First-principles data

| Formula | Symmetry | System | Functional | Result | observed |
|---|---|---|---|---|---|
| tetragonal tungsten silicide | I4/mmm | W_Si^{0} defect, in-plane strain: -1.2% biaxial, plane: (001), cell size: 27 atoms, μ_W at the W-rich limit | PBEsol | formation energy E_f 3.59 eV | - |
| ordered InTe0.5Se0.5 | C2/m | 2D sheet, 1-layer | PET-OMAD-S+D3(BJ) (machine-learned potential) | ΔH_f -0.09 eV atom⁻¹ | - |
| InGaSc2Al4O12 | P-1 | - | PBE | bulk modulus B_0 140 GPa | - |
| tetragonal zircon bismuth orthovanadate(1 1 0) | - | 5.2 Å slab | PBEsol | surface energy σ 0.46 J m-2 | - |
| MoSeTe | P-3m1 | - | HSE06@PBE | calculated bandgap 0.77 eV | - |
| GeN4Si2 | I-42d | Al_Ge defect, 1 in every 4 substituted | r²SCAN | calculated largest eigenvalue gap in the neighborhood of the Fermi level 3.498 eV; calculated ε(lowest unoccupied) − ε(highest occupied) 0.000 eV | - |
| ordered Hg0.5Zn0.5Se(10-10) | P63mc | 7.2 Å slab | PBEsol | average nearest-neighbor distance 2.448 angstrom; slab thickness d between the centres of the outermost atoms 6.185 angstrom; shortest interatomic contact 2.393 angstrom | - |
| cesium hexaiodostannate(IV) double perovskite | - | V_Cs^{0} defect, 36 atoms per supercell, pure elements as reference | PBE | formation energy E_f 4.10 eV | - |
| FeB-type titanium monosilicide(1 0 0) | Pnma | 16.3 Å slab | PBE | work function Φ 2.94 eV | - |
| SrAgSF | P4/nmm | - | PBEsol | a-axis lattice constant 4.040 angstrom; c 8.913 angstrom | a = 4.059 Å |
| KNaTe(0 0 1) | Pnma | 18.5 Å slab | rev-vdW-DF2 | electron affinity 2.03 eV | - |
| CdI4Rb2 | I4/mmm | - | MS2 | ΔH_f -1.24 eV atom⁻¹ | - |